1. Ga₄Al₄P₃As₄Sb [Pm]: PET-OMat-S+D3(BJ) (machine-learned potential) isotropic aggregate VP 5.472 km s⁻¹, polycrystalline transverse sound velocity 3.103 km s⁻¹, Debye temperature (elastic) 363.8 K
2. La2CoRh2Ni [C2/m]: r2SCAN isotropic aggregate VP 4.282 km s⁻¹, polycrystalline transverse sound velocity 1.869 km s⁻¹, Debye temperature (elastic) 243.1 K
3. InPd [R-3m]: PET-OMAD-S (machine-learned potential) isotropic aggregate VP 4.029 km s⁻¹, polycrystalline transverse sound velocity 1.825 km s⁻¹, Debye temperature (elastic) 237.6 K
4. Mo3WO8 [Pm-3m]: PBEsol isotropic aggregate VP 7.574 km s⁻¹, polycrystalline transverse sound velocity 4.090 km s⁻¹, Debye temperature (elastic) 635.2 K
5. galena (PbS) [Fm-3m]: PET-OMAD-S (machine-learned potential) isotropic aggregate VP 3.354 km s⁻¹, polycrystalline transverse sound velocity 1.808 km s⁻¹, Debye temperature (elastic) 203.5 K; vs experiment: longitudinal speed of sound = 3460 m/s (NaCl type), transverse speed of sound = 2.05 km/s (from the shear modulus and density), Debye temperature = 227 K (cubic, single crystal)
6. Cu₈RhNi [P2/m]: r2SCAN isotropic aggregate VP 5.271 km s⁻¹, polycrystalline transverse sound velocity 2.599 km s⁻¹, Debye temperature (elastic) 383.7 K
7. La3ScO [Pm-3m]: SevenNet-l3i5 (machine-learned potential) isotropic aggregate VP 3.811 km s⁻¹, polycrystalline transverse sound velocity 1.789 km s⁻¹, Debye temperature (elastic) 201.2 K
8. InNb₂B₂ [Cmmm]: PBEsol isotropic aggregate VP 5.827 km s⁻¹, polycrystalline transverse sound velocity 3.201 km s⁻¹, Debye temperature (elastic) 446.3 K
9. GaAlNi₄Hf₄Sb₂ [I-4]: PBEsol isotropic aggregate VP 4.996 km s⁻¹, polycrystalline transverse sound velocity 2.873 km s⁻¹, Debye temperature (elastic) 366.0 K
10. V₃NbC₄ [Pm-3m]: GFN1-xTB (tight binding) isotropic aggregate VP 7.481 km s⁻¹, polycrystalline transverse sound velocity 4.056 km s⁻¹, Debye temperature (elastic) 652.4 K
11. InPdPtY [F-43m]: PET-OMat-S (machine-learned potential) isotropic aggregate VP 3.554 km s⁻¹, polycrystalline transverse sound velocity 1.239 km s⁻¹, Debye temperature (elastic) 155.4 K
12. ordered Ga₀.₈Al₀.₂As [I-4]: PBEsol isotropic aggregate VP 5.040 km s⁻¹, polycrystalline transverse sound velocity 2.918 km s⁻¹, Debye temperature (elastic) 340.5 K